AgPbLaTeO6 in F-43m | DFT-PBE | volume: 14.7 Å³ per atom
B1 ZrN | MACE-MPA-0 (machine-learned potential) | volume: 12.2 Å³ per atom [experiment: volume 11.99 Å³/atom (diffraction)]
Sn4Ni3 in C2/m, +1% biaxial strain in the (001) plane | DFT-PBE | volume: 18.6 Å³ per atom [experiment: unstrained Sn4Ni3 (C2/m): volume 17.86 Å³/atom (diffraction)]
Ga6InAlSb8 in F-43m | PET-MAD-S 1.6 (machine-learned potential) | volume: 29.7 Å³ per atom
B2 AlRh, at 5 GPa | rSCAN | volume: 13.0 Å³ per atom
Fe3AlH in Pm-3m, -1.6% uniaxial strain along [110] | MACE-MPA-0 (machine-learned potential) | volume: 9.7 Å³ per atom
CuBiSeO in P4/nmm | PET-OMat-S (machine-learned potential) | volume: 17.7 Å³ per atom
SiGa in I-4m2 | DFT (LDA) | volume: 16.4 Å³ per atom